* Ni<sub>2</sub>Cl<sub>3</sub>Br (#12), nanosheet, 2 layers: r2SCAN+rVV10 CBM depth below vacuum 5.03 eV
* Pb<sub>2</sub>SnSeTe<sub>2</sub>(11-20) (#164), 4.4 Å film: DFT (PBEsol) CBM depth below vacuum 3.58 eV
* ZnSnSb2 (I-42d), (110) surface, 9.0 Å film: DFT (PBE) CBM depth below vacuum 4.41 eV
* Al<sub>2</sub>In<sub>2</sub>Se<sub>3</sub>Te<sub>3</sub>, nanosheet: DFT (PBEsol) (remark: doubtful) CBM depth below vacuum 5.17 eV
* In<sub>2</sub>O<sub>3</sub>(001) (#15), 5.3 Å film: HSE06@PBE CBM depth below vacuum 5.04 eV [lab value: In2O3 (Ia-3): electron affinity 4.5 eV]
* wurtzite BeO(10-10), 9.3 Å film: DFT (LDA) CBM depth below vacuum 0.70 eV [lab value: BeO (P63mc): electron affinity 1.5 eV]
* In2S3 (R-3c), (0001) surface, 8.9 Å film: DFT (LDA) CBM depth below vacuum 5.38 eV
* Al<sub>2</sub>PSb(11-20) (#156), 18.4 Å film: DFT (LDA) CBM depth below vacuum 4.15 eV
* Al<sub>2</sub>InAs<sub>3</sub>(11-20) (#156), 6.2 Å film: WC CBM depth below vacuum 4.71 eV
* hexagonal-diamond Ge (P63/mmc), (10-11) surface, 7.8 Å film, hydrogen-capped: DFT (PBE) CBM depth below vacuum 3.75 eV
* rutile TiO2 (P42/mnm), (100) surface, 13.8 Å film: DFT (PBE) CBM depth below vacuum 5.45 eV [lab value: TiO2 (rutile, P42/mnm): electron affinity 3.9 eV (approximate)]
* In2GaAs2Sb (P3m1), (11-20) surface, 4.3 Å film: PBE+D4 CBM depth below vacuum 3.66 eV
* MoWO<sub>4</sub> (#8), nanosheet, 3 layers: HSEsol CBM depth below vacuum 5.54 eV
* CdCsBr<sub>3</sub>(10-10) (#194), 19.8 Å film: DFT (PBEsol) CBM depth below vacuum 2.77 eV
* LaCuOSe (P4/nmm), (100) surface, 4.0 Å film: DFT (PBE) CBM depth below vacuum 2.76 eV
* HfSSe (#8), nanosheet, 2 layers: HSE06@PBE CBM depth below vacuum 4.74 eV
* chalcopyrite SnZnP<sub>2</sub>(110), 6.0 Å film: vdW-DF-cx CBM depth below vacuum 4.89 eV [lab value: SnZnP2 (chalcopyrite, I-42d): electron affinity 4.25 eV]
* wurtzite InP(11-20) (#186), 8.4 Å film: DFT (PBE) CBM depth below vacuum 3.96 eV [lab value: InP (zincblende, F-43m): electron affinity 4.38 eV]
* GaInSSe (#160), nanosheet, 3 layers: hybrid DFT (HSE06) (remark: doubtful) CBM depth below vacuum 3.76 eV
* SnSi2CGe2 (P3m1), (11-20) surface, 3.8 Å film: HSEsol CBM depth below vacuum 4.13 eV
* Zn<sub>3</sub>CdO<sub>4</sub>(11-20) (#156), 4.9 Å film: DFT (r2SCAN) CBM depth below vacuum 4.38 eV
* InSb, (110) film, about 9 Å thick, with As for the outermost Sb: PBE+D3 CBM depth below vacuum 4.16 eV
* NaK<sub>4</sub>Cl<sub>5</sub>(11-20) (#166), 8.8 Å film: WC CBM depth below vacuum 0.82 eV
* AlGa<sub>2</sub>BAs<sub>4</sub>(11-20) (#156), 7.7 Å film: DFT (r2SCAN) CBM depth below vacuum 3.97 eV